First-principles data

Ca2Pd2Ga(001) surface (#71) by r²SCAN => vacuum work function 2.18 eV
TbFeAl2(041) surface (#63) by r²SCAN => vacuum work function 3.73 eV
ZrTaIr2SnSb (P-4m2), (112) surface by r²SCAN => vacuum work function 4.33 eV
Ti2Cu2O(01-11) surface (#164) by r²SCAN => vacuum work function 3.57 eV
Ca2NiSi3(001) surface (#59), NM calculation by r²SCAN => vacuum work function 1.99 eV
LaIr2B2(010) surface (#70) by r²SCAN => vacuum work function 3.97 eV
Na2Sc4S5 (P-3m1), (0001) surface by r2SCAN+rVV10 => vacuum work function 3.29 eV
TbNi2P(101) surface (#62), NM calculation by r²SCAN => vacuum work function 2.61 eV
VPt8(411) surface (#139) by r²SCAN => vacuum work function 5.34 eV
cubic vanadium(IV) carbide(100) surface by r²SCAN => vacuum work function 4.28 eV [experiment: VC (Fm-3m): work function 3.85 eV (298 K)]
ScRu2B2(110) surface (#70) by r²SCAN => vacuum work function 4.98 eV
2H-NbSe2 (P63/mmc), (0001) surface by r2SCAN+rVV10 => vacuum work function 5.64 eV [experiment: NbSe2 (P63/mmc): work function 5.9 eV]
Pd3Au3Zn2Al4(01-14) surface (#164) by r²SCAN => vacuum work function 4.80 eV
CoCuAl2(331) surface (#225) by r²SCAN => vacuum work function 4.57 eV
Zr3Sb(001) surface (#86) by GGA-PBEsol => vacuum work function 3.94 eV
Pt2ZnAl(10-2) surface (#4) by r2SCAN+rVV10 => vacuum work function 4.95 eV